DFT results

Ca<sub>3</sub>Ga<sub>2</sub>As<sub>4</sub> [No. 15] by PBEsol → energy of formation -0.86 eV/atom
CdI2-type vanadium ditelluride by HSE06+D3(BJ) → lowest optical phonon at the zone centre (negative if imaginary) 105.9 cm⁻¹
Li<sub>2</sub>BaCaAs<sub>2</sub> [No. 164] by r2SCANh → computed smallest direct gap 1.752 eV
cuprous chromite [No. 63], +1.5% [100] uniaxial strain by optPBE-vdW → largest spin moment on one atom 2.742 μB, energy relative to the unstrained cell 1.408 meV/atom, uniaxial stress, positive in tension 2.921 GPa; vs measured: unstrained CuCrO2 (R-3m): ordered moment 2.8 μB (single crystal, for Cr, 5 K, neutron diffraction)
Mg6SeS5 [P-62m] by PBEsol → mean electron mass 0.41 m_e
Ca<sub>4</sub>Pt [No. 221], constrained to the Ca<sub>4</sub>Ni lattice by r2SCAN → computed band gap 0.00 eV
In<sub>2</sub>GeTe [No. 122], -0.8% (001) biaxial strain by PBEsol → lowest optical phonon at the zone centre (negative if imaginary) 36.39 cm⁻¹
Ti3In [Pmmn] by r2SCAN → electron-phonon coupling constant λ 0.389, electrons' mean free path at 300 K 2.982 nm
ZrTiTa2Mo6 [Amm2], -0.5% biaxial strain in the (001) plane by OFR2 → density of states within about 0.2 eV of the Fermi level 0.863 states/eV per atom
LiCa2BiO [P4/mmm] by HSE06 → density 5.059 g/cm³, mean distance to the nearest neighbour 2.504 Å, lattice constant a 4.797 Å, lattice constant c 4.452 Å, mean distance from the Bi site to its 12 nearest neighbours 3.312 Å
copper aluminum disulfide [No. 194], +2.4% strain along [11-20], no Poisson relaxation by r2SCAN+D3(BJ)-ATM → lowest optical phonon at the zone centre (negative if imaginary) 26.34 cm⁻¹, mean electronic relative permittivity 6.214, long-wavelength refractive index (mean over directions) 2.493; vs measured: unstrained CuAlS2 (chalcopyrite, I-42d): refractive index 2.4
ZrNbVN<sub>3</sub> [No. 182] by PBEsol → computed band gap 0.00 eV